Relaxed structures from a DFT study of Au on Ta's site in LiTaO3 (R3c)

They can include metastable forms and reference structures, such as a clean host or a free molecule. Learned potentials proposed many of the starting structures, and made any amorphous part.

A periodic cell (AuLi16O48Ta15, charge -2), relaxed in HSE06 with forces of up to 0.12 eV/Å left:
80
Lattice="5.1374 -8.8982 0 -5.1374 -8.8982 0 -5.1374 -2.9661 -9.201" pbc="T T T"
Li -5.142 -11.858 -9.195
Li -2.582 -7.456 -9.174
Li -7.68 -7.423 -9.192
Li -5.09 -3.086 -9.039
Ta -5.146 -14.842 -8.472
Ta -7.716 -10.4 -8.465
Ta -2.551 -10.399 -8.453
Ta -5.101 -6.011 -8.52
O -4.245 -4.587 -7.834
O -4.188 -19.51 -7.469
O -4.134 -16.148 -7.514
O -6.778 -15.056 -7.523
O -1.614 -15.064 -7.51
O -4.502 -13.319 -7.504
O -6.687 -11.694 -7.511
O -1.579 -11.734 -7.491
O -4.198 -10.608 -7.502
O -7.075 -8.866 -7.509
O -1.923 -8.864 -7.513
O -4.115 -7.332 -7.543
Li -5.128 -8.91 -6.888
Li -2.62 -4.417 -6.86
Li -2.485 -13.382 -6.832
Li -0.026 -9.005 -6.765
Ta -2.582 -16.313 -6.184
Ta -5.133 -11.883 -6.171
Au -0.002 -11.903 -6.235
Ta -2.548 -7.406 -6.158
O -3.584 -17.602 -5.207
O -3.185 -14.777 -5.228
O -6.138 -13.174 -5.208
O -1.005 -13.238 -5.173
O -3.509 -12.073 -5.2
O -5.769 -10.342 -5.214
O -3.588 -8.698 -5.201
O -6.079 -7.635 -5.205
O -0.944 -7.452 -5.175
O -3.244 -5.882 -5.236
O -3.478 -3.19 -5.176
O -0.885 -9.975 -5.14
Li -2.623 -10.367 -4.581
Li 2.498 -10.39 -4.601
Li -5.137 -5.926 -4.623
Li 0.039 -5.894 -4.507
Ta -2.51 -13.327 -3.896
Ta -5.155 -8.896 -3.884
Ta -0.081 -8.929 -3.893
Ta -2.615 -4.428 -3.899
O -1.647 -18.003 -2.911
O -1.579 -14.664 -2.872
O -4.183 -13.562 -2.942
O 0.926 -13.577 -2.882
O -1.904 -11.785 -2.941
O -4.126 -10.193 -2.931
O 0.992 -10.204 -2.913
O -4.518 -7.372 -2.908
O 0.64 -7.304 -2.927
O -1.587 -5.747 -2.915
O -1.944 -2.919 -2.921
O -1.636 -9.04 -2.765
Li 0.012 -11.856 -2.3
Li 2.52 -7.414 -2.273
Li 0.018 -3.01 -2.262
Li -2.566 -7.391 -2.23
Ta -0.016 -14.854 -1.565
Ta -2.58 -10.389 -1.573
Ta 2.565 -10.394 -1.585
Ta 0.013 -5.965 -1.625
O -3.567 -11.803 -0.766
O -0.653 -4.425 -0.689
O -0.993 -16.165 -0.588
O -0.632 -13.321 -0.602
O 1.546 -11.698 -0.62
O -0.949 -10.613 -0.586
O -3.215 -8.867 -0.596
O 1.941 -8.868 -0.598
O -1.014 -7.237 -0.596
O -3.515 -6.164 -0.59
O 1.637 -6.182 -0.599
O -0.952 -1.73 -0.64

A periodic cell (AuLi16O48Ta15, charge -3, net moment 1 μB), relaxed in HSE06:
80
Lattice="5.1374 -8.8982 0 -5.1374 -8.8982 0 -5.1374 -2.9661 -9.201" pbc="T T T"
Li -2.59 -7.465 -9.191
Li -7.669 -7.425 -9.195
Li 0.032 -11.922 -8.939
Ta -5.147 -14.838 -8.475
Ta -7.711 -10.38 -8.469
Ta -2.573 -10.4 -8.462
Ta -5.109 -5.986 -8.507
O -4.274 -4.561 -7.792
O -4.19 -19.399 -7.585
O -1.666 -11.756 -7.593
O -4.137 -16.148 -7.52
O -1.626 -15.062 -7.505
O -6.777 -15.044 -7.52
O -4.499 -13.314 -7.515
O -6.69 -11.691 -7.505
O -4.224 -10.592 -7.509
O -1.936 -8.853 -7.516
O -7.053 -8.848 -7.519
O -4.123 -7.313 -7.533
Li -5.135 -8.905 -6.903
Li -2.442 -13.358 -6.809
Li -0.047 -9.032 -6.782
Li -2.648 -4.37 -6.814
Ta -2.597 -16.308 -6.18
Ta -5.131 -11.898 -6.173
Au -0.003 -11.895 -6.16
Ta -2.545 -7.4 -6.164
O -3.582 -17.631 -5.221
O -3.249 -14.822 -5.21
O -6.086 -13.202 -5.198
O -3.498 -12.074 -5.207
O -5.756 -10.348 -5.208
O -3.586 -8.697 -5.201
O -6.089 -7.644 -5.202
O -0.941 -7.477 -5.185
O -3.231 -5.885 -5.229
O -3.303 -3.18 -5.16
O -1.087 -13.39 -5.149
O -0.883 -9.996 -5.147
Li -2.62 -10.382 -4.587
Li 2.536 -10.381 -4.6
Li -5.123 -5.948 -4.61
Li 0.02 -5.91 -4.482
Ta -2.502 -13.349 -3.893
Ta -5.152 -8.899 -3.89
Ta -0.064 -8.941 -3.899
Ta -2.604 -4.405 -3.893
O -1.643 -18.014 -2.918
O -4.216 -13.571 -2.945
O 0.913 -13.562 -2.906
O -1.908 -11.797 -2.938
O -4.124 -10.197 -2.931
O 0.998 -10.232 -2.929
O -4.52 -7.369 -2.921
O 0.642 -7.333 -2.934
O -1.57 -5.773 -2.926
O -1.91 -2.94 -2.857
O -1.604 -14.677 -2.824
O -1.631 -9.053 -2.779
Li 0.004 -11.865 -2.303
Li 0.028 -3.024 -2.25
Li -2.541 -7.373 -2.22
Li 2.505 -7.414 -2.24
Ta -0.013 -14.856 -1.568
Ta -2.581 -10.379 -1.573
Ta 2.57 -10.388 -1.58
Ta 0.006 -5.954 -1.645
O -3.569 -11.785 -0.744
O 1.911 -8.849 -0.651
O -0.645 -4.421 -0.672
O -0.988 -16.152 -0.591
O -0.625 -13.313 -0.603
O 1.551 -11.692 -0.611
O -0.945 -10.611 -0.593
O -3.212 -8.873 -0.6
O -1.01 -7.243 -0.629
O 1.633 -6.168 -0.629
O -3.483 -6.14 -0.646
O -0.956 -1.709 -0.617
Li -0.016 -8.871 -0.004

A periodic cell (AuLi16O48Ta15, charge -4), relaxed in HSE06 with forces of up to 0.10 eV/Å left:
80
Lattice="5.1374 -8.8982 0 -5.1374 -8.8982 0 -5.1374 -2.9661 -9.201" pbc="T T T"
Li -7.64 -7.408 -9.19
Li -0.02 -11.86 -8.595
Ta -5.136 -14.849 -8.478
Ta -7.725 -10.368 -8.484
Ta -2.596 -10.388 -8.496
Ta -5.11 -5.928 -8.462
O -4.172 -19.375 -7.656
O -1.74 -11.753 -7.695
O -1.686 -15.101 -7.577
O -1.957 -8.817 -7.551
O -4.445 -4.49 -7.629
O -4.157 -16.172 -7.519
O -6.77 -15.032 -7.533
O -4.47 -13.319 -7.531
O -6.677 -11.7 -7.521
O -4.246 -10.567 -7.526
O -7.041 -8.849 -7.53
O -4.143 -7.273 -7.504
Li -2.379 -13.351 -6.899
Li -0.04 -9.089 -6.887
Li -5.142 -8.892 -6.906
Li -2.811 -4.195 -6.776
Ta -2.586 -16.297 -6.184
Ta -5.13 -11.916 -6.209
Ta -2.52 -7.388 -6.18
O -1.132 -13.79 -5.251
Au -0.502 -11.892 -5.325
O -0.763 -9.911 -5.313
O -3.524 -17.642 -5.207
O -3.33 -14.879 -5.199
O -6.045 -13.208 -5.2
O -3.495 -12.097 -5.221
O -5.727 -10.363 -5.208
O -3.559 -8.697 -5.206
O -6.075 -7.688 -5.226
O -0.94 -7.476 -5.174
O -3.203 -5.884 -5.227
O -3.204 -3.16 -5.176
Li -7.702 -10.38 -4.659
Li -2.566 -10.323 -4.652
Li -5.034 -6.077 -4.587
Li -0.003 -5.901 -4.468
Ta -2.487 -13.369 -3.945
Ta -5.138 -8.927 -3.901
Ta 0.012 -8.913 -3.9
Ta -2.598 -4.365 -3.931
O -4.181 -13.591 -2.974
O -4.507 -7.369 -2.953
O 0.656 -7.358 -2.957
O -1.528 -5.77 -2.955
O -1.621 -18.011 -2.921
O 0.924 -13.55 -2.924
O -4.118 -10.215 -2.927
O 1.01 -10.23 -2.935
O -1.611 -9.127 -2.866
O -1.596 -14.673 -2.816
O -1.957 -11.875 -2.827
O -1.887 -2.933 -2.835
Li 0.004 -11.876 -2.282
Li -2.505 -7.372 -2.249
Li 2.512 -7.389 -2.223
Li 0.045 -3.039 -2.248
Ta -0.017 -5.92 -1.651
Ta 0.001 -14.854 -1.592
Ta -2.567 -10.389 -1.574
Ta 2.594 -10.383 -1.576
O -3.581 -11.729 -0.653
O 1.884 -8.824 -0.712
O -0.987 -7.254 -0.682
O -3.452 -6.125 -0.689
O 1.634 -6.139 -0.678
O -0.626 -4.405 -0.681
O -0.99 -16.114 -0.605
O -0.6 -13.302 -0.615
O 1.561 -11.682 -0.614
O -0.928 -10.605 -0.6
O -3.171 -8.873 -0.62
O -0.959 -1.696 -0.597
Li -0.026 -8.861 -0.027
Li 2.551 -4.501 -0.021

A periodic cell (AuLi16O48Ta15, charge +4, net moment 4 μB), relaxed in HSE06 with forces of up to 0.20 eV/Å left:
80
Lattice="5.1374 -8.8982 0 -5.1374 -8.8982 0 -5.1374 -2.9661 -9.201" pbc="T T T"
Li -2.613 -16.361 -9.165
Li -5.102 -11.896 -9.172
Ta -5.067 -14.817 -8.558
Ta -7.71 -10.391 -8.494
Ta -2.561 -10.368 -8.483
Ta -5.155 -5.944 -8.485
O -4.331 -19.442 -7.546
O -4.093 -16.062 -7.5
O -6.754 -15.058 -7.55
O -4.569 -13.267 -7.541
O -1.563 -11.825 -7.533
O -4.183 -10.601 -7.501
O -1.896 -8.905 -7.468
O -7.134 -8.831 -7.521
O -4.124 -7.251 -7.469
O -4.386 -4.34 -7.542
O -1.577 -14.979 -7.43
O -6.774 -11.649 -7.427
Li -5.075 -17.678 -6.996
Li -7.606 -13.375 -6.996
Li -2.702 -13.381 -6.956
Li -5.231 -8.92 -6.959
Au -0.002 -11.875 -6.374
Ta -2.493 -7.305 -6.304
Ta -2.539 -16.32 -6.162
Ta -5.125 -11.852 -6.183
O -3.627 -17.584 -5.213
O -3.137 -14.742 -5.203
O -0.818 -13.245 -5.198
O -6.199 -13.122 -5.202
O -3.503 -12.143 -5.215
O -0.778 -10.477 -5.204
O -5.673 -10.272 -5.229
O -6.042 -7.666 -5.21
O -0.962 -7.702 -5.206
O -3.132 -5.864 -5.235
O -3.533 -2.999 -5.212
O -3.471 -8.791 -5.14
Li -5.13 -14.811 -4.659
Li -2.528 -19.157 -4.568
Li -5.025 -6.049 -4.555
Li -2.676 -10.512 -4.479
Ta -2.689 -13.377 -3.801
Ta -5.201 -8.905 -3.811
Ta 0.036 -8.798 -3.805
Ta -2.5 -4.535 -3.8
O 0.912 -13.551 -2.988
O -1.939 -11.807 -2.98
O 0.996 -10.224 -2.962
O -4.49 -7.358 -2.953
O -1.684 -18.011 -2.898
O -1.582 -14.636 -2.907
O -4.146 -10.197 -2.885
O -1.622 -9.118 -2.931
O -1.951 -2.931 -2.935
O -4.26 -13.545 -2.835
O 0.666 -7.342 -2.845
O -1.559 -5.805 -2.836
Li -2.524 -16.305 -2.253
Li -0.027 -11.874 -2.338
Li -2.61 -7.474 -2.275
Li -0.029 -2.917 -2.283
Ta -0.014 -14.825 -1.592
Ta -2.557 -10.379 -1.58
Ta 2.562 -10.4 -1.577
Ta -0.004 -5.943 -1.476
O -1.028 -16.136 -0.646
O -0.622 -13.297 -0.627
O -3.561 -11.667 -0.57
O 1.577 -11.73 -0.625
O -0.917 -10.595 -0.634
O 1.964 -8.888 -0.579
O -3.17 -8.835 -0.633
O -3.534 -6.16 -0.594
O -0.936 -1.74 -0.627
O -0.992 -7.255 -0.528
O 1.643 -6.143 -0.549
O -0.642 -4.42 -0.522
Li -2.545 -13.31 -0.07
Li -5.134 -8.902 -0.148

A periodic cell (AuLi16O48Ta15, charge -2, net moment 2 μB), relaxed in HSE06:
80
Lattice="5.1374 -8.8982 0 -5.1374 -8.8982 0 -5.1374 -2.9661 -9.201" pbc="T T T"
Li -2.58 -7.441 -9.191
Li 0.013 -11.872 -9.031
Ta -5.138 -14.833 -8.478
Ta -7.694 -10.367 -8.484
Ta -2.586 -10.382 -8.481
Ta -5.13 -5.948 -8.481
O -4.198 -19.378 -7.608
O -1.667 -11.744 -7.602
O -4.402 -4.468 -7.609
O -4.135 -16.139 -7.513
O -6.772 -15.04 -7.517
O -1.63 -15.048 -7.512
O -4.5 -13.303 -7.52
O -6.699 -11.682 -7.509
O -4.23 -10.583 -7.524
O -1.941 -8.852 -7.52
O -7.049 -8.834 -7.528
O -4.128 -7.27 -7.522
Li -5.135 -8.898 -6.897
Li -2.493 -13.343 -6.826
Li -0.037 -8.977 -6.818
Li -2.609 -4.389 -6.827
Ta -2.584 -16.314 -6.176
Ta -5.129 -11.884 -6.176
Au 0.004 -11.864 -6.239
Ta -2.557 -7.405 -6.174
O -3.564 -17.631 -5.215
O -3.237 -14.816 -5.212
O -1.067 -13.329 -5.165
O -6.094 -13.194 -5.208
O -3.496 -12.068 -5.214
O -5.754 -10.34 -5.213
O -0.73 -10.206 -5.169
O -3.572 -8.714 -5.21
O -6.077 -7.635 -5.209
O -0.937 -7.584 -5.208
O -3.205 -5.89 -5.22
O -3.331 -3.16 -5.166
Li -2.568 -10.392 -4.611
Li 2.564 -10.377 -4.598
Li -5.12 -5.928 -4.613
Li 0.004 -5.933 -4.515
Ta -2.503 -13.348 -3.902
Ta -0.03 -8.954 -3.9
Ta -5.139 -8.901 -3.888
Ta -2.599 -4.393 -3.899
O -1.634 -18.014 -2.921
O -1.588 -14.673 -2.855
O -4.208 -13.568 -2.936
O 0.923 -13.555 -2.914
O -1.928 -11.812 -2.914
O -4.129 -10.2 -2.917
O 1.009 -10.221 -2.911
O -1.638 -9.084 -2.859
O -4.509 -7.368 -2.924
O 0.633 -7.367 -2.936
O -1.557 -5.761 -2.934
O -1.904 -2.931 -2.861
Li 0.004 -11.868 -2.299
Li -2.543 -7.378 -2.26
Li 2.526 -7.414 -2.263
Li 0.028 -3.004 -2.25
Ta -0.003 -14.845 -1.577
Ta -2.571 -10.375 -1.577
Ta 2.581 -10.384 -1.575
Ta 0.002 -5.931 -1.644
O -3.572 -11.715 -0.653
O 1.919 -8.841 -0.655
O -3.477 -6.131 -0.652
O -0.995 -16.138 -0.607
O -0.619 -13.302 -0.611
O 1.567 -11.685 -0.605
O -0.935 -10.598 -0.604
O -3.199 -8.861 -0.609
O -1.006 -7.238 -0.64
O 1.633 -6.153 -0.636
O -0.623 -4.404 -0.641
O -0.936 -1.691 -0.605
Li -0.006 -8.872 -0.001
Li -2.538 -4.454 0

A periodic cell (AuLi16O48Ta15, charge +4, net moment 2 μB), relaxed in DD-RSH-CAM with forces of up to 0.26 eV/Å left:
80
Lattice="5.1374 -8.8982 0 -5.1374 -8.8982 0 -5.1374 -2.9661 -9.201" pbc="T T T"
Li -2.705 -16.387 -9.146
Li -7.656 -16.132 -9.145
Li -5.094 -11.947 -9.118
Ta -2.65 -10.206 -8.685
Ta -5.264 -6.145 -8.66
Ta -5.098 -14.857 -8.502
Ta -7.702 -10.395 -8.435
O -0.087 -12.816 -7.878
O -1.258 -12.177 -7.551
O -4.077 -16.094 -7.484
O -6.726 -15.148 -7.532
O -1.602 -15.02 -7.477
O -4.589 -13.32 -7.478
O -4.1 -10.697 -7.515
O -7.079 -8.853 -7.484
O -1.963 -8.921 -7.472
O -4.133 -7.162 -7.51
O -4.255 -19.332 -7.38
O -6.761 -11.67 -7.405
Li -5.162 -17.668 -6.905
Li -2.757 -13.539 -6.872
Li -7.265 -13.505 -6.817
Li -5.126 -8.904 -6.828
Ta -2.516 -16.325 -6.168
Ta -5.077 -11.832 -6.162
Au 0.074 -11.724 -6.199
Ta -2.57 -7.421 -6.194
O -3.148 -5.772 -5.308
O -3.077 -14.712 -5.207
O -6.16 -13.137 -5.187
O -3.462 -12.126 -5.189
O -5.689 -10.318 -5.212
O -3.573 -8.679 -5.198
O -6.054 -7.639 -5.178
O -0.952 -7.636 -5.189
O -3.573 -17.52 -5.141
O -0.757 -13.123 -5.063
O -0.693 -10.327 -5.096
O -3.445 -2.849 -5.112
Li -5.089 -14.848 -4.951
Li -5.038 -6.024 -4.553
Li -2.432 -19.056 -4.527
Li -2.598 -10.405 -4.537
Ta -5.091 -8.895 -3.876
Ta -0.016 -8.903 -3.877
Ta -2.498 -4.563 -3.818
Ta -2.709 -13.361 -3.748
O 0.932 -13.587 -2.974
O -1.598 -18.066 -2.921
O -1.595 -14.626 -2.879
O -4.1 -10.157 -2.859
O 1.022 -10.2 -2.922
O -1.604 -9.111 -2.854
O -4.53 -7.367 -2.879
O -1.992 -2.98 -2.948
O -4.293 -13.549 -2.826
O -1.991 -11.841 -2.849
O 0.669 -7.383 -2.835
O -1.611 -5.865 -2.832
Li -2.481 -16.368 -2.615
Li -5.218 -11.748 -2.435
Li -0.021 -11.873 -2.299
Li -2.673 -7.524 -2.234
Ta 0.004 -14.811 -1.578
Ta 2.53 -10.415 -1.609
Ta -0.071 -6.08 -1.631
Ta -2.533 -10.377 -1.536
O -0.936 -1.85 -0.768
O -1.014 -16.139 -0.604
O -0.613 -13.303 -0.616
O 1.556 -11.707 -0.615
O -0.923 -10.606 -0.578
Li -5.12 -8.958 -0.642
O -3.162 -8.824 -0.578
O -3.544 -6.185 -0.556
O 1.594 -6.048 -0.557
O -0.722 -4.524 -0.568
O -3.6 -11.574 -0.462
O 2.033 -8.89 -0.548
O -0.981 -7.267 -0.509

A periodic cell (AuLi16O48Ta15, charge +3, net moment 3 μB), relaxed in DD-RSH-CAM with forces of up to 0.16 eV/Å left:
80
Lattice="5.1374 -8.8982 0 -5.1374 -8.8982 0 -5.1374 -2.9661 -9.201" pbc="T T T"
Li -2.645 -16.328 -9.164
Li -7.672 -16.244 -9.167
Li -5.082 -11.929 -9.165
Ta -5.138 -14.831 -8.51
Ta -7.689 -10.39 -8.496
Ta -2.572 -10.367 -8.493
Ta -5.15 -5.945 -8.496
O -4.331 -19.437 -7.565
O -1.551 -11.829 -7.56
O -4.389 -4.326 -7.562
O -4.067 -16.061 -7.519
O -6.742 -15.136 -7.525
O -4.602 -13.28 -7.527
O -4.178 -10.648 -7.504
O -7.13 -8.846 -7.506
O -4.097 -7.192 -7.5
O -1.564 -14.981 -7.44
O -6.793 -11.659 -7.433
O -1.914 -8.944 -7.443
Li -5.088 -17.637 -7
Li -7.595 -13.471 -6.997
Li -2.729 -13.393 -6.999
Li -5.137 -8.906 -6.849
Au 0.002 -11.865 -6.412
Ta -2.542 -16.31 -6.173
Ta -5.156 -11.852 -6.17
Ta -2.57 -7.443 -6.173
O -3.609 -17.564 -5.209
O -3.124 -14.732 -5.206
O -0.818 -13.227 -5.219
O -6.209 -13.142 -5.196
O -3.535 -12.138 -5.201
O -0.773 -10.472 -5.226
O -5.743 -10.323 -5.217
O -3.588 -8.71 -5.21
O -0.919 -7.709 -5.201
O -6.07 -7.649 -5.208
O -3.123 -5.88 -5.213
O -3.543 -2.994 -5.225
Li -5.134 -14.832 -4.747
Li -2.518 -19.133 -4.531
Li -2.719 -10.416 -4.531
Li -5.025 -6.049 -4.54
Ta -5.137 -8.899 -3.876
Ta -2.703 -13.361 -3.798
Ta 0.06 -8.774 -3.797
Ta -2.492 -4.562 -3.797
O 0.93 -13.57 -2.98
O -1.942 -11.811 -2.98
O 1.017 -10.203 -2.975
O -1.628 -18.048 -2.924
O -1.589 -14.604 -2.905
O -4.101 -10.179 -2.92
O -1.577 -9.116 -2.914
O -4.538 -7.354 -2.927
O -1.967 -2.964 -2.919
O -4.257 -13.545 -2.822
O 0.678 -7.333 -2.824
O -1.552 -5.813 -2.819
Li -2.475 -16.34 -2.282
Li 0 -11.868 -2.294
Li -5.164 -11.777 -2.29
Li -2.633 -7.49 -2.29
Ta -0.014 -14.821 -1.592
Ta -2.546 -10.381 -1.593
Ta 2.567 -10.405 -1.592
Ta 0.002 -5.934 -1.466
O -3.147 -8.828 -0.651
O -1.043 -16.114 -0.648
O -0.61 -13.294 -0.627
O 1.555 -11.68 -0.621
O -3.57 -11.64 -0.589
O -0.933 -10.609 -0.622
O 1.987 -8.876 -0.594
O -3.544 -6.17 -0.585
O -0.932 -1.747 -0.646
O -0.984 -7.236 -0.517
O 1.625 -6.135 -0.518
O -0.63 -4.421 -0.525
Li -5.134 -8.9 -0.194

A periodic cell (AuLi16O48Ta15, charge +2, net moment 2 μB), relaxed in DD-RSH-CAM with forces of up to 0.16 eV/Å left:
80
Lattice="5.1374 -8.8982 0 -5.1374 -8.8982 0 -5.1374 -2.9661 -9.201" pbc="T T T"
Li -7.693 -16.284 -9.178
Li -2.648 -16.323 -9.178
Li -5.096 -11.902 -9.158
Ta -5.156 -14.822 -8.498
Ta -7.68 -10.397 -8.489
Ta -2.569 -10.385 -8.485
Ta -5.146 -5.947 -8.494
O -4.384 -4.353 -7.559
O -4.269 -19.468 -7.509
O -4.077 -16.064 -7.516
O -6.744 -15.098 -7.501
O -4.559 -13.281 -7.536
O -1.541 -11.764 -7.534
O -6.707 -11.652 -7.489
O -4.175 -10.63 -7.501
O -1.916 -8.907 -7.49
O -7.123 -8.843 -7.512
O -4.105 -7.209 -7.512
O -1.567 -14.983 -7.437
Li -5.09 -17.663 -7.008
Li -2.691 -13.356 -7.014
Li -7.649 -13.361 -6.852
Li -5.134 -8.917 -6.858
Au 0.06 -11.907 -6.362
Ta -2.551 -16.313 -6.175
Ta -5.128 -11.866 -6.171
Ta -2.578 -7.456 -6.184
O -3.461 -3.174 -5.271
O -3.608 -17.577 -5.21
O -3.122 -14.742 -5.199
O -0.782 -13.266 -5.2
O -6.139 -13.161 -5.206
O -3.482 -12.132 -5.222
O -0.697 -10.513 -5.169
O -5.738 -10.343 -5.212
O -3.592 -8.722 -5.216
O -6.075 -7.66 -5.211
O -0.925 -7.746 -5.221
O -3.125 -5.929 -5.191
Li -5.196 -14.819 -4.679
Li 2.536 -10.387 -4.624
Li -2.689 -10.413 -4.539
Li -5.019 -6.085 -4.527
Ta -5.158 -8.912 -3.876
Ta -2.584 -4.447 -3.89
Ta -2.687 -13.356 -3.802
Ta 0.056 -8.782 -3.801
O -1.932 -11.806 -2.975
O -1.629 -18.029 -2.906
O -1.589 -14.605 -2.899
O 0.921 -13.583 -2.943
O -4.108 -10.186 -2.916
O 1.002 -10.177 -2.932
O -1.59 -9.112 -2.918
O -4.546 -7.359 -2.933
O 0.658 -7.309 -2.863
O -1.553 -5.72 -2.878
O -1.973 -2.916 -2.933
O -4.237 -13.513 -2.827
Li 0.003 -11.864 -2.289
Li -2.616 -7.418 -2.335
Li -0.046 -2.884 -2.291
Li -2.505 -16.318 -2.246
Ta -0.012 -14.823 -1.582
Ta -2.556 -10.372 -1.588
Ta 2.561 -10.399 -1.587
Ta -0.04 -5.907 -1.514
O -1.045 -16.12 -0.645
O -0.616 -13.297 -0.614
O 1.55 -11.676 -0.623
O -3.574 -11.647 -0.599
O -0.94 -10.607 -0.62
O 1.972 -8.866 -0.602
O -3.16 -8.836 -0.635
O -1.018 -7.221 -0.568
O -3.553 -6.176 -0.576
O 1.59 -6.152 -0.552
O -0.938 -1.733 -0.627
O -0.647 -4.397 -0.54
Li -5.15 -8.894 -0.122

A periodic cell (AuLi16O48Ta15, charge +1, net moment 1 μB), relaxed in DD-RSH-CAM with forces of up to 0.10 eV/Å left:
80
Lattice="5.1374 -8.8982 0 -5.1374 -8.8982 0 -5.1374 -2.9661 -9.201" pbc="T T T"
Li -7.685 -16.295 -9.182
Li -2.616 -16.333 -9.171
Li -5.116 -11.876 -9.165
Ta -5.139 -14.823 -8.484
Ta -7.69 -10.399 -8.485
Ta -2.575 -10.394 -8.485
Ta -5.156 -5.958 -8.482
O -4.23 -19.512 -7.503
O -4.097 -16.107 -7.522
O -6.744 -15.099 -7.498
O -1.602 -15.066 -7.488
O -4.53 -13.305 -7.512
O -1.56 -11.76 -7.521
O -6.692 -11.673 -7.511
O -4.185 -10.628 -7.509
O -7.11 -8.865 -7.505
O -1.917 -8.917 -7.48
O -4.107 -7.223 -7.51
O -4.443 -4.391 -7.501
Li -5.08 -17.726 -7.007
Li -2.565 -13.375 -6.856
Li -5.145 -8.921 -6.861
Li -2.533 -4.454 -6.849
Au 0.002 -11.942 -6.315
Ta -2.576 -16.333 -6.17
Ta -5.133 -11.87 -6.173
Ta -2.57 -7.454 -6.178
O -3.627 -17.635 -5.227
O -3.183 -14.804 -5.202
O -0.979 -13.253 -5.245
O -6.158 -13.156 -5.218
O -3.516 -12.113 -5.2
O -5.745 -10.344 -5.213
O -3.595 -8.725 -5.216
O -0.927 -7.755 -5.211
O -6.094 -7.664 -5.205
O -3.138 -5.937 -5.188
O -3.513 -3.213 -5.227
O -0.737 -10.533 -5.149
Li -5.148 -14.789 -4.618
Li 2.534 -10.409 -4.637
Li -5.113 -5.945 -4.612
Li -2.711 -10.408 -4.531
Ta -2.541 -13.347 -3.89
Ta -5.154 -8.898 -3.872
Ta -2.592 -4.449 -3.89
Ta 0.058 -8.804 -3.798
O -1.628 -18.029 -2.901
O -1.546 -14.635 -2.908
O -4.154 -13.568 -2.878
O 0.959 -13.594 -2.893
O -1.933 -11.802 -2.941
O -4.107 -10.188 -2.918
O 1.002 -10.195 -2.923
O -1.586 -9.12 -2.912
O -4.527 -7.377 -2.913
O 0.68 -7.348 -2.86
O -1.52 -5.724 -2.906
O -1.958 -2.92 -2.928
Li 0.01 -11.881 -2.285
Li -5.129 -11.841 -2.336
Li -2.579 -7.411 -2.298
Li -2.499 -16.309 -2.25
Ta -0.002 -14.835 -1.575
Ta -2.556 -10.384 -1.579
Ta 2.577 -10.404 -1.581
Ta 0.003 -5.889 -1.558
O -1.029 -16.129 -0.622
O -0.61 -13.304 -0.613
O 1.558 -11.679 -0.616
O -3.575 -11.648 -0.585
O -0.938 -10.61 -0.604
O 1.971 -8.869 -0.606
O -3.161 -8.844 -0.634
O -1.008 -7.195 -0.593
O -3.534 -6.176 -0.578
O 1.616 -6.156 -0.559
O -0.619 -4.386 -0.582
O -0.937 -1.726 -0.604
Li -5.132 -8.891 -0.04

A periodic cell (AuLi16O48Ta15), relaxed in DD-RSH-CAM with forces of up to 0.18 eV/Å left:
80
Lattice="5.1374 -8.8982 0 -5.1374 -8.8982 0 -5.1374 -2.9661 -9.201" pbc="T T T"
Li -5.118 -11.876 -9.182
Li -7.71 -7.438 -9.188
Li -2.566 -7.415 -9.184
Li -5.125 -2.984 -9.17
Ta -5.136 -14.841 -8.473
Ta -7.685 -10.393 -8.484
Ta -2.574 -10.378 -8.481
Ta -5.148 -5.958 -8.48
O -4.209 -19.499 -7.5
O -4.119 -16.126 -7.502
O -6.759 -15.073 -7.506
O -1.618 -15.068 -7.508
O -4.526 -13.311 -7.509
O -6.692 -11.674 -7.506
O -1.562 -11.708 -7.493
O -4.191 -10.627 -7.513
O -7.094 -8.858 -7.516
O -1.955 -8.866 -7.517
O -4.117 -7.229 -7.507
O -4.49 -4.406 -7.499
Li -2.536 -13.363 -6.853
Li -5.134 -8.911 -6.876
Li -0.017 -8.925 -6.859
Li -2.572 -4.439 -6.864
Au 0.005 -11.869 -6.274
Ta -2.568 -16.33 -6.17
Ta -5.129 -11.879 -6.17
Ta -2.565 -7.427 -6.171
O -3.575 -17.613 -5.201
O -3.16 -14.789 -5.217
O -6.157 -13.157 -5.212
O -0.987 -13.185 -5.203
O -3.512 -12.103 -5.199
O -0.642 -10.355 -5.208
O -5.738 -10.342 -5.217
O -3.582 -8.714 -5.211
O -6.077 -7.658 -5.209
O -0.94 -7.672 -5.213
O -3.171 -5.9 -5.206
O -3.499 -3.174 -5.202
Li -7.713 -10.388 -4.62
Li -2.555 -10.407 -4.618
Li -5.122 -5.93 -4.617
Li 0.004 -5.943 -4.592
Ta -2.533 -13.341 -3.889
Ta -5.136 -8.909 -3.87
Ta 0.002 -8.948 -3.888
Ta -2.601 -4.439 -3.889
O -1.622 -18.036 -2.906
O -1.545 -14.648 -2.912
O -4.168 -13.594 -2.907
O 0.947 -13.589 -2.892
O -1.956 -11.829 -2.893
O -4.122 -10.196 -2.9
O 1.019 -10.195 -2.887
O -1.626 -9.143 -2.917
O -4.521 -7.38 -2.909
O 0.599 -7.393 -2.912
O -1.554 -5.723 -2.905
O -1.954 -2.923 -2.919
Li -5.132 -11.876 -2.305
Li 0.002 -11.877 -2.295
Li -2.567 -7.425 -2.303
Li 2.568 -7.429 -2.302
Ta -0.004 -14.847 -1.572
Ta -2.561 -10.388 -1.573
Ta 2.579 -10.401 -1.573
Ta 0.004 -5.944 -1.608
O -1.017 -16.135 -0.609
O -0.608 -13.311 -0.611
O -3.573 -11.661 -0.583
O 1.563 -11.686 -0.605
O -0.937 -10.615 -0.603
O -3.171 -8.851 -0.615
O 1.979 -8.874 -0.593
O -1.018 -7.219 -0.602
O -3.526 -6.175 -0.585
O 1.621 -6.187 -0.601
O -0.589 -4.41 -0.608
O -0.931 -1.727 -0.605
